Experiment gives CsBr (Pm-3m) a band gap of 7.3 eV. Within WC+SOC, CsCl-type cesium bromide is found to have a calculated electronic band gap of 3.95 eV.